First-principles data

We ran DFT-LDA on BiTeCl (P63mc) and found that its theoretical band gap is 1.0 eV. As measured, it has a band gap of 0.7 eV (polar hexagonal layered, optical spectroscopy).
When MnFePt6 (P4/mmm, No. 123) (+1.5% strain along [110], no Poisson relaxation) is calculated with r2SCAN meta-GGA, the theoretical band gap is 0.0 eV.
We ran r2SCAN+rVV10 on WMoS4 (P-3m1, No. 164) ((0001)-plane biaxial strain: +1.5%) and found that its theoretical band gap is 0.7 eV. Measurements on unstrained WMoS4 (alloy, P63/mmc) find a band gap of 1.4 eV (photoluminescence at ambient conditions).
When Ta3VS10 (Cm, No. 8) is calculated with DFT (PBEsol), the theoretical band gap is 0.0 eV.
We ran DFT (PBE) on cubic Laves phase ScAl2 (+0.75% [111] uniaxial strain) and found that its theoretical band gap is 0.0 eV. In experiments on unstrained ScAl2 (C15 (Cu2Mg type), Fd-3m), the band gap is 0 eV (a metal, no gap).
When alpha-tin(II) oxide (P4/nmm, No. 129) ((100)-plane biaxial strain: +0.8%) is calculated with PBE+D3(BJ), the theoretical band gap is 0.0 eV. When unstrained SnO (P4/nmm) is measured, the band gap is 0.7 eV.
We ran vdW-DF-C09 on SbVTe4 (Pmn21) (-3% biaxial strain in the (001) plane, other dimensions held) and found that its theoretical band gap is 0.0 eV.
When lithium metaniobate (Amm2, No. 38) is calculated with HSE06 hybrid DFT, the theoretical band gap is 3.9 eV. As measured, LiNbO3 (R3c) has a band gap of 4.0 eV (approximate value).
When Mg2AsCl (R3m) is calculated with HSE06 hybrid DFT, the theoretical band gap is 0.7 eV.
When TiGeO4 (P-4m2, No. 115) (P = 4 GPa) is calculated with PW91, the theoretical band gap is 1.9 eV.
When Pd3Al (Pm-3m, No. 221) is calculated with DFT-LDA, the theoretical band gap is 0.0 eV.
When Fe3CoNi2 (C2/m) (+2% biaxial strain in the (001) plane) is calculated with DFT (PBE), the theoretical band gap is 0.0 eV.